First-principles data

DFT-PBEsol gives trigonal AuYO₂ (space group P3m1) a calculated band gap of 0.00 eV. CHGNet 0.3.0 (machine-learned potential) predicts that hexagonal MnFeGe (space group P6₃/mmc) (biaxially strained by -1% in the (0001) plane) has an energy relative to the unstrained cell of 2.223 meV/atom and a mean in-plane stress, positive in tension of -2.946 GPa. PET-OMAD-S (machine-learned potential) predicts that SnSi3Ge4 (space group Amm2) (-1.2% biaxial strain in the (001) plane) has a volume of 22.6 Å³ per atom. GFN1-xTB (tight binding) gives 2H-SiGe (-4.5% [112̄0] uniaxial strain) a lowest optical phonon at the zone centre (negative if imaginary) of 59.70 cm⁻¹. DFT-r2SCAN gives orthorhombic TiTaGe₂ (space group Cmmm) (at 5 gigapascals) a lattice constant a of 3.598 Å, a lattice constant b of 4.671 Å, a lattice constant c of 7.538 Å, a density of 9.806 g/cm³, a mean distance to the nearest neighbour of 2.586 Å and a mean distance from the Ta site to its 12 nearest neighbours of 2.876 Å. SevenNet-0 (machine-learned potential) predicts that tetragonal HfZn₂Ge (space group P4/mmm) has an energy of formation of -0.35 eV per atom. SevenNet-0 (machine-learned potential) predicts that tetragonal Sr₂PbZrO₆ (space group P4/mmm) has a lowest optical phonon at the zone centre (negative if imaginary) of -92.07 cm⁻¹. DFT-PBEsol predicts that orthorhombic Ge₄Si (space group Imma) (biaxially strained by -2.25% in the (010) plane) (remark: doubtful) has an energy relative to the unstrained cell of 12.29 meV/atom. DFT-PBEsol gives tetragonal InGa₂N₃ (space group I4̄m2) (+2% strain along [001], no Poisson relaxation) (remark: without LO-TO splitting) a top optical phonon of 631 cm⁻¹. DFT-PBE predicts that HGaO2 (space group Pa-3) has a volume of 7.8 Å³ per atom. Measurements on HGaO2 (Pnma) find a volume of 8.22 Å³/atom (293 K, diffraction). DFT-r2SCAN predicts that WTi2VS8 (space group Cmm2) (+3.6% biaxial strain in the (001) plane) has a density of states within about 0.4 eV of the Fermi level of 0.589 states/eV per atom, an energy relative to the unstrained cell of 26.89 meV/atom and a mean in-plane stress, positive in tension of 6.060 GPa. DFT-PBEsol gives trigonal CaMg₂Bi₂ (space group P3̄m1) (-4.5% [112̄0] uniaxial strain) a volume of 28.9 Å³ per atom. Experiment gives unstrained CaMg2Bi2 (P-3m1) a volume of 29.76 Å³/atom (diffraction). DFT-PBE gives cubic HfAu (space group Pm3̄m) a volume of 19.6 Å³ per atom. DFT-r2SCAN predicts that hexagonal Sr₄V₂O₉ (space group P6₃/m) has a net moment of 0.00 μB per atom. DFT-PBEsol predicts that tetragonal LiMnVF₆ (space group P4₂nm) (biaxially strained by -0.75% in the (110) plane) has a density of states within about 0.4 eV of the Fermi level of 0.448 states/eV per atom, a spin polarisation near the Fermi level of 100 %, a largest spin moment on one atom of 4.037 μB, an energy relative to the unstrained cell of 0.689 meV/atom and a mean in-plane stress, positive in tension of -1.275 GPa. DFT-PBEsol predicts that a sheet of HfSnS2Te2 (+3% uniaxial strain in its plane, at right angles to a shortest lattice vector, other dimensions held) has a density of states within about 0.2 eV of the Fermi level of 0.263 states/eV per atom and a uniaxial stress, positive in tension of 1.400 N/m. MACE-MPA-0 (machine-learned potential) gives trigonal LaScAl₂O₆ (space group P3̄m1) a volume of 12.0 Å³ per atom. SevenNet-0 (machine-learned potential) gives hexagonal MoPt (space group P6̄m2) (at 8 gigapascals) a volume of 15.2 Å³ per atom. MACE-MPA-0 (machine-learned potential) gives rutile VO2 (space group P42/mnm) (-3.6% uniaxial strain along [001]) a volume of 10.3 Å³ per atom. Experiment gives unstrained VO2 (P42/mnm) a volume of 9.77 Å³/atom (diffraction). PET-OMAD-S (machine-learned potential) gives tetragonal Pb₂HfNbO₆ (space group P4/mmm) (biaxially strained by +1.2% in the (110) plane) a volume of 13.8 Å³ per atom. MACE-MPA-0 (machine-learned potential) predicts that Rh2AuAg (space group P2/m) has a lowest optical phonon at the zone centre (negative if imaginary) of 59.74 cm⁻¹. DFT-PBEsol predicts that a sheet of CuTe (copper(II) telluride) (in-plane ε_xx = ε_yy = +4.5%) (remark: without LO-TO splitting) has a top optical phonon of 187 cm⁻¹. DFT-r2SCAN gives trigonal TaWSe₂Te₂ (space group P3m1) (remark: doubtful) a density of states within about 0.4 eV of the Fermi level of 0.438 states/eV per atom. DFT (LDA) gives WMoS4 (space group P-6m2) (+2% uniaxial strain along [1-100]) a calculated band gap of 0.71 eV. In the lab, unstrained WMoS4 (alloy, P63/mmc) shows a band gap of 1.4 eV (photoluminescence at ambient conditions). r²SCAN+D3(BJ)-ATM predicts that InBNP (space group P3m1) has a lowest optical phonon at the zone centre (negative if imaginary) of 135.0 cm⁻¹. optB88-vdW gives cubic CdGa₂S₄ (cadmium thiogallate) (space group Fd3̄m) (remark: without LO-TO splitting) a top optical phonon of 380 cm⁻¹. In the lab, CdGa2S4 (I-4) shows a highest zone-centre phonon of 367 cm⁻¹ (infrared reflectivity). DFT-PBEsol predicts that monoclinic Ti₄CN₃ (space group C2/m) (biaxially strained by +2.25% in the (001) plane) has a volume of 9.8 Å³ per atom. DFT-PBE gives monoclinic CoBiTe (space group P2/m) (-1.2% [100] uniaxial strain) a longest distance from Bi to its first shell of neighbours of 2.658 Å and a mean transverse strain of 0.393 %. GFN1-xTB (tight binding) gives CuAu-ordered GaAlAs₂ (space group P4̄m2) a volume of 22.8 Å³ per atom. PBE0 predicts that monoclinic HfTi₃O₈ (space group Pm) has a calculated band gap of 5.17 eV. DFT (LDA) predicts that cubic strontium nickel tungstate (biaxially strained by -2.4% in the (111) plane) has a largest spin moment on one atom of 1.535 μB. In experiments on unstrained Sr2NiWO6 (tetragonal B-site ordered double perovskite, I4/m), the ordered moment is 1.9 μB (for Ni, 1.5 K, neutron powder diffraction). GFN1-xTB (tight binding) gives rhombohedral Ag (elemental silver) (space group R3̄m) (remark: without LO-TO splitting) a top optical phonon of 143 cm⁻¹.